Measurements on unstrained Pt2Si (α, ZrH2 type, I4/mmm) find a density of 15.196 g/cm³ (at 34 at.% Si, X-ray density). Measurements on unstrained Pt2Si (I4/mmm) find a = 3.948, c = 5.963 Å (diffraction). Pt2Si (I4/mmm) (uniaxial strain ε = -1% along [001]) was studied in r2SCAN, where its unit-cell edge length a equals 3.955 Å, its lattice constant c equals 5.900 Å, its density equals 15.05 g/cm^3, its mean NN distance equals 2.467 Å, its minimum first-shell distance around Pt equals 2.467 Å and its d_max from Pt to its first coordination shell equals 2.950 Å. L12 Pd3Sn (Pm-3m) (+1.2% biaxial strain in the (001) plane) was studied in vdW-DF2, where its theoretical energy band gap equals 0.00 eV. LaAu2Ag2 (I4/mmm) was studied in PET-OMat-S (machine-learned potential) (remark: without LO-TO splitting), where its highest Γ-point phonon frequency equals 141 cm⁻¹. Within r2SCAN, Pb3S2Se (C2/c) (-2.4% equibiaxial strain in (001)) is found to have a unit-cell edge length a of 7.219 Å, a b of 12.53 Å, a lattice constant c of 7.544 Å, a density of 7.858 g/cm^3, a mean NN distance of 2.966 Å and a minimum first-shell distance around S of 2.939 Å. Within LDA, InGaB2Sb4 (Amm2) (remark: without LO-TO splitting) is found to have a highest Γ-point phonon frequency of 522 cm⁻¹. MgCd2HgS4 (I-42m) was studied in HSE06, where its theoretical energy band gap equals 2.18 eV. Within LDA, LaYInAl (F-43m) is found to have a V/N of 25.4 Å3/atom. Within LDA, Sr6SnGeO2 (Fm-3m) is found to have a formation energy from the elements of -1.66 eV per atom. YScAlN3 (P3m1) was studied in PET-OMAD-S (machine-learned potential), where its formation energy from the elements equals -1.64 eV per atom. Zr3N4 (R-3m) (+1.6% equibiaxial strain in (0001)) was studied in PBEsol, where its E_strain equals 8.348 meV atom⁻¹ and its avg. in-plane stress (+ = tension) equals 6.875 GPa. Experimentally, unstrained ZrGe (Pnma) has a band gap of 0 eV (metallic, no gap). Within r2SCAN, ZrGe (Cmcm) (on the lattice of ZrSi) is found to have a theoretical energy band gap of 0.00 eV. Within SevenNet-0+D3(BJ) (machine-learned potential), ScSbO3 (C2/m) is found to have a lowest zone-center optical phonon frequency (negative if imaginary) of 16.19 cm⁻¹. Within PBEsol+SOC, Tl2VF6 (Fm-3m) (uniaxial strain ε = -0.8% along [111]) is found to have a net magnetization of 0.11 μB per atom. Cd4PbS3Se2 (Imm2) was studied in PET-OMat-S+D3(BJ) (machine-learned potential), where its bulk modulus equals 43 GPa. Hg3GeS4 (P1) was studied in HSE06+D3(BJ), where its formation energy from the elements equals -0.37 eV per atom. Within WC, Co2Sn2Si (P-3m1) is found to have a theoretical energy band gap of 0.00 eV. Within PET-OMAD-S (machine-learned potential), GaAl2Sb3 (C222) is found to have a bulk modulus of 48 GPa. Within r2SCAN, Ga2SbBi (I-42d) (same cell size and shape as Al2SbBi) is found to have a mean NN distance of 2.696 Å and an average nearest-neighbor distance at the 4-coordinate Ga site of 2.715 Å. Within r2SCAN, Ag2BC2 (I4/mmm) is found to have a lowest zone-center optical phonon frequency (negative if imaginary) of 39.07 cm⁻¹. Within BEEF-vdW, Ge3Si2C (I-4m2) (under 10 GPa pressure) is found to have a V/N of 17.0 Å3/atom. Within r2SCAN, Sc2InAlN4 (C2/m) is found to have a V/N of 11.0 Å3/atom. Within PET-OMAD-S (machine-learned potential), Hf3Rh6Zn2Ga (Immm) (under 10 GPa pressure) is found to have a lowest zone-center optical phonon frequency (negative if imaginary) of 85.61 cm⁻¹. Within HSE06, BaSrW2O8 (I-4) (remark: doubtful: it includes the strain energy of another functional's geometry) is found to have a formation energy from the elements of -2.68 eV per atom. Within PET-OMAD-S (machine-learned potential), HfTi2Ir9 (P-3m1) is found to have a formation energy from the elements of -0.73 eV per atom. ordered AlAs0.8Sb0.2 (I-4) (uniaxial strain ε = +0.8% along [001]) was studied in PET-MAD-S 1.6 (machine-learned potential), where its lattice thermal conductivity (κxx + κyy + κzz)/3 at 300 K equals 38.85 W/m·K, its 300 K lattice thermal conductivity (LTC) transverse to the c axis equals 39.34 W/m·K, its c-axis lattice thermal conductivity at 300 K equals 37.88 W/m·K and its average κL at 300 K (isotopically pure) equals 39.31 W/m·K. MgLa2Y (P4/mmm) was studied in PET-OMAD-S (machine-learned potential) (remark: doubtful: it relaxed to a cell whose proportions differ from the given one's by over 8%; without LO-TO splitting), where its highest Γ-point phonon frequency equals 155 cm⁻¹. CuPt-ordered In0.5Al0.5P (under 2 GPa pressure) was studied in PBEsol on HSE06 bands + SOC (remark: doubtful), where its mobility of holes in the c direction at 300 K equals 66.07 cm²/(V s). Within MACE-MPA-0 (machine-learned potential), Li6NCl3 (P-3m1) is found to have a V/N of 14.3 Å3/atom. Ru6ZnSi (P4/mmm) was studied in PET-OMat-S (machine-learned potential), where its formation energy from the elements equals 0.04 eV per atom. B2 CoGa (+2% equibiaxial strain in (111)) was studied in r2SCAN (remark: without LO-TO splitting), where its highest Γ-point phonon frequency equals 257 cm⁻¹. Ca4Ga6O13 (I-43m) (same cell size and shape as Ca4Al6O13) was studied in HSE06, where its theoretical minimum direct band gap equals 5.129 eV. Al4NP2As (Pmm2) (uniaxial strain ε = +1% along [001]) was studied in r2SCAN, where its V/N equals 18.0 Å3/atom.